Task: estimate the RS-DDH result for Lu4S3O4 (Amm2).
Answer: calculated min. direct gap 3.098 eV

Task: estimate the WC result for HgIn2Se2 (mercury indium selenide) (R-3m).
Answer: calculated min. direct gap 0.901 eV

Q: What does HSE06+D3 give for solid hydrogen peroxide (HO) (+2.4% biaxial strain in the (110) plane, other dimensions held)?
A: The calculated min. direct gap is 7.295 eV, the strain energy per atom is 0.111 meV atom⁻¹ and the mean in-plane stress (negative in compression) is 0.921 GPa.

Q: What does PBE0 give for Zn2In3AlO8 (zinc indium aluminum oxide) (R-3m)?
A: The calculated min. direct gap is 4.040 eV.

When GaAl2N3 (alloy, P63mc) is measured, the band gap is 4.87 eV (film, optical transmittance and reflectance).
Task: estimate the HSE06 hybrid DFT result for GaAl2N3 (gallium aluminum nitride) (P-3m1) (at 2 GPa).
Answer: calculated min. direct gap 5.634 eV

Task: estimate the r2SCAN meta-GGA result for CdAl2O4 (cadmium aluminum oxide) (Pnma).
Answer: calculated min. direct gap 3.464 eV

Task: estimate the DD-RSH-CAM result for ZnBa2O2Br2 (C2/m).
Answer: calculated min. direct gap 6.629 eV

Q: What does HSE06 hybrid DFT give for Cs2Te5 (cesium telluride) (C2/m)?
A: The calculated min. direct gap is 1.330 eV.

Q: What does LDA (VWN) give for ordered Mg0.5Cd0.5S (R3m)?
A: The calculated min. direct gap is 1.660 eV.

Task: estimate the r2SCAN meta-GGA result for CaCu2SiO4 (I-42m).
Answer: calculated min. direct gap 0.863 eV

Q: What does DFT (PBEsol) give for ordered In0.4Al0.6P (I-4m2)?
A: The calculated min. direct gap is 1.502 eV.

Task: estimate the HSE06 hybrid DFT result for Na2TlNbO4 (sodium thallium niobium oxide) (I-42m) (-3% biaxial strain in the (001) plane, other dimensions held).
Answer: calculated min. direct gap 4.609 eV

Measurements on CdSiAs2 (I-42d) find a band gap of 1.55 eV (chalcopyrite).
Task: estimate the HISS result for chalcopyrite CdSiAs2 (I-42d).
Answer: calculated min. direct gap 1.970 eV

Task: estimate the MS1 result for CsPbInCl6 (cesium lead indium chloride) (P312) (-0.8% uniaxial strain along [11-20]).
Answer: calculated min. direct gap 4.076 eV

Q: What does MGGAC give for Mg2HgZn5Se8 (magnesium mercury zinc selenide) (P3m1) (+3% uniaxial strain along [11-20])?
A: The calculated min. direct gap is 1.709 eV.

Q: What does RS-DDH+SOC give for ordered Ga0.5Al0.5N (R3m) (-1% biaxial strain in the (10-10) plane)?
A: The calculated min. direct gap is 4.356 eV.

Q: What does DFT-LDA give for Sc2O2S (P-3m1)?
A: The calculated min. direct gap is 2.748 eV.

Q: What does DD-RSH-CAM give for ordered Sc0.5In0.5N (R-3m) (at 6 GPa)?
A: The calculated min. direct gap is 3.828 eV.

Q: What does mTASK give for PbCdSn2Se4 (C2/m) (+3% biaxial strain in the (010) plane)?
A: The calculated min. direct gap is 1.562 eV.

When TaYO4 (C2/c) at ambient pressure is measured, the optical gap is 5.0 eV (single crystal, absorption edge from Tauc plots of polarized transmittance).
Q: What does r2SCAN meta-GGA give for M-TaYO4 (at 1.5 GPa)?
A: The calculated min. direct gap is 4.813 eV.

Measurements on GeO2 (rutile, P42/mnm) find a band gap of 4.68 eV (10 K, optical absorption).
Task: estimate the HLE17 result for β-cristobalite-type GeO2 (I-42d).
Answer: calculated min. direct gap 4.757 eV

Q: What does PBE0 give for ScAlN2 (I41/amd) (+1.5% biaxial strain in the (001) plane)?
A: The calculated min. direct gap is 2.820 eV.

Q: What does GLLB-SC give for ZnMgGe2As4 (I-4)?
A: The calculated min. direct gap is 0.834 eV.

In experiments on unstrained TiO2 (anatase, I41/amd), the smallest direct gap is 3.98 eV (experiment quoted from earlier work).
Q: What does MS2 give for anatase TiO2 (I41/amd) (+1.6% biaxial strain in the (001) plane)?
A: The calculated min. direct gap is 2.773 eV.